{"compound": "Cr3Ir", "space_group": "Pm-3n", "system": "-0.8% uniaxial strain along [110]", "observed": "unstrained Cr3Ir (Pm-3n): volume 12.85 Å³/atom (diffraction)", "method": "r2SCAN meta-GGA", "volume [Å³/atom]": 12}
{"compound": "trigonal ordered GaTe0.25Se0.25S0.5", "space_group": "P3m1", "system": "biaxial ε∥ = +0.5%, (0001) plane", "method": "rVV10", "energy relative to the unstrained cell [meV/atom]": 0.390, "mean in-plane stress, positive in tension [GPa]": 0.487}
{"compound": "tetragonal KYHf2O6", "space_group": "I-42m", "method": "DFT (PBEsol)", "density [g/cm³]": 7.421, "lattice constant a [Å]": 5.592}
{"compound": "orthorhombic HfW7N8", "space_group": "Cmmm", "system": "constrained to the HfNb7N8 lattice", "method": "r2SCAN+rVV10", "density of states within about 0.4 eV of the Fermi level [states/eV per atom]": 0.482}
{"compound": "K3SbTe4", "space_group": "I-43m", "method": "SCAN", "formation energy [eV/atom]": -0.8}
{"compound": "orthorhombic MnFePtNi", "space_group": "Pmmm", "system": "[100]–[010] shear strain: +4.5%", "method": "DFT-LDA", "magnetic moment [μB/atom]": 0.0}
{"compound": "tetragonal AuGaTe2", "space_group": "P4/nmm", "system": "+3% biaxial strain in (001), no Poisson relaxation", "method": "DFT (PBE)", "mean distance to the nearest neighbour [Å]": 2.893, "shortest distance from Ga to its first shell of neighbours [Å]": 2.900, "longest distance from Ga to its first shell of neighbours [Å]": 3.013}
{"compound": "antifluorite Na2Se", "space_group": "Fm-3m", "system": "+2% uniaxial strain along [001]", "method": "HSE06@PBE", "calculated band gap [eV]": 2.8}
{"compound": "tetragonal BaPbSn2O6", "space_group": "P4/mmm", "method": "LDA+U", "volume [Å³/atom]": 13}
{"compound": "monoclinic ordered Mg0.5Zn0.5O", "space_group": "Cm", "system": "biaxial ε∥ = -3%, (001) plane", "method": "PBE+D3(BJ)", "electron effective mass [m_e]": 0.26}
{"compound": "Hg3S2Te", "space_group": "C2", "system": "C2 order with 13% unlike pairs", "method": "DFT-LDA", "energy relative to the C2 order with 27% unlike pairs [meV/atom]": -4.720}
{"compound": "orthorhombic ordered Ta0.5Nb0.5P", "space_group": "Imm2", "method": "rev-vdW-DF2", "volume [Å³/atom]": 16}